Simulation summary

As measured, ZrSiO4 (I41/amd) has a volume of 10.97 Å³/atom (diffraction). Within DFT-r2SCAN, zirconium silicate [Cmmm] is found to have a V/N of 10.3 Å³/atom.
Within DFT-PBEsol, Zn5S2Te3 [R3m] (-1.5% uniaxial strain along [1-100]) is found to have a V/N of 24.2 Å³/atom.
When unstrained PbTiO3 (P4mm) is measured, the volume is 12.63 Å³/atom (diffraction). tetragonal lead titanate [P4mm] (biaxially strained by -2.4% in the (001) plane) was studied in DFT-PBEsol, where its V/N equals 13.0 Å³/atom.
Within MACE-MPA-0 (machine-learned potential), HfTiWC [P-6m2] is found to have a V/N of 15.0 Å³/atom.
In the lab, unstrained Sr2NiMoO6 (I4/m) shows a volume of 12.16 Å³/atom (diffraction). Within PET-OMat-S (machine-learned potential), strontium nickel molybdate [Fm$\bar{3}$m] (biaxially strained by -1% in the (001) plane) is found to have a V/N of 12.4 Å³/atom.
Experimentally, CuInTe2 (I-42d) has a volume of 29.33 Å³/atom (diffraction). chalcopyrite copper indium telluride was studied in DFT-PBEsol, where its V/N equals 29.6 Å³/atom.
Experiment gives Cs2PdC2 (P-3m1) a volume of 29.02 Å³/atom (diffraction). Within PET-OMat-S+D3(BJ) (machine-learned potential), Cs2PdC2 [P-3m1] is found to have a V/N of 29.2 Å³/atom.
Within r2SCAN+D3(BJ), Mo$_2$S$_3$Se [P2$_1$/m] (biaxially strained by +2.4% in the (001) plane) is found to have a V/N of 19.3 Å³/atom.